At the r2SCAN level, CaPd2Ge2 [I4/mmm] (at 8 GPa) shows a lattice parameter a of 4.162 Å, a c-axis lattice parameter of 10.09 Å, a D_calc of 7.563 g cm⁻³, a nearest-neighbor distance averaged over all atoms of 2.585 Å and a mean Ca-site bond distance (CN = 16) of 3.225 Å. Measurements on CaPd2Ge2 (ThCr2Si2-type tetragonal, I4/mmm) at ambient pressure find a = 4.322, c = 9.967 Å (300 K, powder XRD).
At the AM05 level, tetragonal TaCo2Al [No. 123] (remark: without LO-TO splitting) shows a maximum zone-center phonon frequency (no LO-TO splitting) of 357 cm^-1.
According to AM05, TiSiC2 [R3m] has a calculated minimum direct band gap of 1.364 eV.
At the optB88-vdW level, HfCl4 [C2/c] shows an enthalpy of formation of -2.15 eV/atom. In the lab, HfCl4 (P2/c) shows a formation enthalpy of -991 kJ/mol.
According to PET-OMat-S (machine-learned potential), rhombohedral ordered Ga0.5Al0.5As0.5Sb0.5 [No. 160] (under uniaxial strain of +2% in the [0001] direction, other dimensions fixed) has a total energy per atom referenced to zero strain of 3.644 meV per atom and an axial stress under uniaxial loading (tensile positive) of 2.117 GPa.
According to EAM (force field), L12 TaCo3 has a shear modulus (VRH average) of 81.36 GPa, a polycrystalline Young's modulus (Hill) of 217.8 GPa, a C11 of 289.9 GPa, a C12 of 193.0 GPa, a C44 of 115.2 GPa and a Poisson's ratio ν_H in the Hill approximation of 0.339.
At the PBE level, hexagonal LiMgPt4 [No. 174] shows an enthalpy of formation of -0.53 eV/atom.
According to PBEsol, tetragonal SrAl2SnO6 [No. 121] has a reciprocal of the direction-averaged inverse hole effective mass of 1.153 m_0.
According to PBEsol, tetragonal ordered Sc0.6Al0.4N [No. 139] (+3.38% [110]/[001] shear strain) has a nearest-neighbor distance averaged over all atoms of 2.112 Å, a shortest N–neighbor distance in the first coordination shell of 2.087 Å and a longest N bond length in the first coordination shell of 2.315 Å.
At the MACE-MPA-0 (machine-learned potential) level, zinc-blende ZnSe [F-43m] (+1.5% biaxial strain in the (001) plane) (remark: without LO-TO splitting) shows a maximum zone-center phonon frequency (no LO-TO splitting) of 188 cm^-1. When unstrained ZnSe (zinc blende, F-43m) is measured, the highest zone-centre phonon is 205 cm⁻¹ (powder, 300 K, Raman scattering).
At the r2SCAN level, Sc3Y2Al3N8 [Cm] (-0.8% biaxial strain in the (010) plane) shows a volume per atom of 11.3 Å^3/atom.
At the PBEsol level, orthorhombic ordered W0.5Mo0.5O3 [No. 25] (-4.5% biaxial strain parallel to (001)) shows a longest W bond length in the first coordination shell of 1.858 Å and a lattice strain perpendicular to the (001) planes of 7.704 %.
At the PBE+D3(BJ) level, MoSSe [P-6m2] (+1.8% shear strain between [1-100] and [11-20]) shows a total energy per atom referenced to zero strain of 1.500 meV per atom and a shear stress of 1.452 GPa.
At the r2SCAN level, trigonal ordered ZrS0.75Se0.25Te [No. 156] shows a DOS near E_F (about ±0.4 eV) of 0.177 states/eV per atom.
At the r2SCAN level, trigonal InAl2As3 [No. 156] (-3% biaxial strain parallel to (0001)) shows a total energy per atom referenced to zero strain of 22.33 meV per atom and a mean in-plane stress σ_∥ (positive = tensile) of -5.030 GPa.
At the GW (G0W0@PBE) level, SnGe3S4 [Pm] shows a calculated energy gap of 1.27 eV. As measured, Ge0.75Sn0.25S (Pnma) has a band gap of 1.4 eV (nanostructure, diffuse reflectance).
At the PBEsol level, Cd5Zn2O7 [C2/m] shows a D_calc of 7.955 g cm⁻³, a nearest-neighbor distance averaged over all atoms of 2.187 Å, a lattice parameter a of 10.12 Å, a cell length b of 4.617 Å, a c-axis lattice parameter of 7.266 Å and an angle β between the conventional lattice vectors a and c of 98.03 °.
According to PET-OMat-S (machine-learned potential), tetragonal NaLaW2Se8 [No. 82] has a shear modulus (VRH average) of 8.94 GPa, a polycrystalline Young's modulus (Hill) of 24.39 GPa, a C11 of 47.24 GPa, a C12 of 23.00 GPa, a C13 of 23.23 GPa and a C33 of 38.12 GPa.
According to PET-MAD-S 1.6 (machine-learned potential), trigonal B2NP [No. 156] has a C44 of 167.5 GPa.
According to r2SCAN, monoclinic TaNSe [No. 14] (ε_[010] = -1.6%, uniaxial) has a lattice parameter a of 5.642 Å, a cell length b of 5.640 Å, a c-axis lattice parameter of 5.565 Å, a D_calc of 10.39 g cm⁻³, a nearest-neighbor distance averaged over all atoms of 2.260 Å and a shortest Se–neighbor distance in the first coordination shell of 2.609 Å.
According to AM05, rutile TiO2 (+0.5% biaxial strain parallel to (001)) has a minimum optical phonon frequency ω_min at the Γ point (imaginary modes negative) of -73.78 cm^-1.
According to PBE, cubic ordered HgSe0.25Te0.75 [No. 215] has a K_0 of 36 GPa.
At the PBE level, monoclinic Sn2HfGeN4 [No. 8] (ε_[100] = +1.5%, uniaxial) shows a lattice parameter a of 9.674 Å, a cell length b of 5.883 Å, a c-axis lattice parameter of 5.328 Å, a D_calc of 7.089 g cm⁻³, a nearest-neighbor distance averaged over all atoms of 2.000 Å and a shortest Hf–neighbor distance in the first coordination shell of 2.035 Å.
At the rev-vdW-DF2 level, trigonal MnCl2 [No. 164] (remark: not the ground state; without LO-TO splitting) shows a maximum zone-center phonon frequency (no LO-TO splitting) of 247 cm^-1. In the lab, MnCl2 (R-3m) shows a highest zone-centre phonon of 234.5 cm⁻¹ (298 K, A1g mode, Raman).
At the PBE level, Mg4CBr4 [I4/mmm] (remark: doubtful) shows a reciprocal of the direction-averaged inverse hole effective mass of 0.385 m_0.
According to vdW-DF-cx, Pt5InP [P4/mmm] (+1.5% biaxial strain in the (001) plane) has a DOS near E_F (about ±0.2 eV) of 0.160 states/eV per atom.
According to PBEsol, tetragonal SrLaGaO4 [No. 107] (+1.5% biaxial strain parallel to (110)) (remark: doubtful) has a reciprocal of the direction-averaged inverse hole effective mass of 1.252 m_0.
At the PBE level, tetragonal TaSi [No. 109] shows a θ_D^el of 274.4 K.
At the AM05 level, W3MoO12 [P4] (-3.6% biaxial strain in the (100) plane, other dimensions held) (remark: doubtful) shows a reciprocal of the direction-averaged inverse hole effective mass of 1.762 m_0.
At the rev-vdW-DF2 level, monoclinic MnPTe3 [No. 5] shows a mean first-shell distance ⟨R⟩ for the Te site of 2.565 Å.
According to GW (G0W0@PBE), ZrO2 [P42/nmc] (+1.2% biaxial strain in the (001) plane) has a calculated minimum direct band gap of 5.385 eV. Measurements on ZrO2 (tetragonal, P42/nmc) find a smallest direct gap of 5.87 eV (film, nanostructure, 5 nm layers in Al2O3 nanolaminate, Al2O3 absorption subtracted, optical transmission and reflection).
According to SevenNet-0 (machine-learned potential), tetragonal Mn6CdGaC2 [No. 123] has a minimum optical phonon frequency ω_min at the Γ point (imaginary modes negative) of 59.89 cm^-1.